DFT results

formula & symmetry & case & theory & remark & result & observed \\
\hline
LiCu$_{2}$Si & Fm$\bar{3}$m & - & r²SCAN & - & V/N 11.6 Å^3/atom & volume 12.04 Å³/atom (diffraction) \\
CuAlSeS & I2$_{1}$2$_{1}$2$_{1}$ & - & r2SCAN+rVV10 & no self-trapped carrier was found & self-trapping energy of the hole polaron 0.00 eV & - \\
Ge$_{2}$Te$_{3}$ & P$\bar{3}$ & - & r²SCAN & - & calculated density 4.36 g/cc; E$_{hull}$ (compound itself excluded from the hull) -6 meV atom⁻¹; E$_{coh}$ 2.98 eV per atom & - \\
BaNi$_{2}$Ge$_{2}$ & I4/mmm & - & r²SCAN & - & V/N 20.3 Å^3/atom & - \\
Dy$_{2}$Zr$_{2}$O$_{7}$ pyrochlore & - & - & r²SCAN & - & V/N 13.1 Å^3/atom & - \\
LiAlS$_{2}$ & I$\bar{4}$2d & (102)-oriented surface & r²SCAN & - & surface energy 0.75 J/m² & - \\
La$_{18}$Mn$_{8}$AuSb$_{36}$ & C2 & - & r²SCAN & - & V/N 29.5 Å^3/atom & - \\
CaGa$_{2}$P$_{2}$ & P6$_{3}$/mmc & (10$\bar{1}$0)-oriented surface & r²SCAN & - & surface energy 0.83 J/m² & - \\
InCrTeO$_{6}$ & P$\bar{3}$1c & - & r2SCAN+U+rVV10 & - & V/N 11.3 Å^3/atom & - \\
TiPdCu2 & Pmmn & (001) surface & r²SCAN & - & surface energy 1.87 J/m² & - \\
ScZr$_{2}$N$_{2}$ & Immm & - & r²SCAN & - & V/N 14.5 Å^3/atom & - \\
PdSeO$_{4}$ & C2/c & - & r2SCAN, averaged at 300 K, over all directions & - & average effective mass of holes 5.19 m₀ & - \\
La$_{2}$MgGeO$_{6}$ & R$\bar{3}$ & - & derived from a search for surface states (r2SCAN) & may differ on a face or cut of like energy & surface-to-bulk band gap ratio (semilocal DFT) 78 % & - \\
cubic ZrC & - & rhenium dissolved at low concentration & r²SCAN & - & Re solution energy E$_{sol}$ 1.21 eV; solution energy of Re at the solubility limit 1.34 eV; relaxation volume of the Re solute -8.7 Å^3 & - \\
ilmenite-type MnTiO$_{3}$ & - & - & HSE06 (on a learned potential's structures, which DFT didn't relax again where its forces were small, with any size correction from that potential's own relaxations, and in HSE06's lattice) & - & HSE06 migration barrier of interstitial Cu along the lowest-energy path 1.232 eV & - \\
CaInBr3 & Cmcm & - & r2SCAN+rVV10 & - & calculated density 4.13 g/cc; E$_{hull}$ (compound itself excluded from the hull) -3 meV atom⁻¹; E$_{coh}$ 3.54 eV per atom & - \\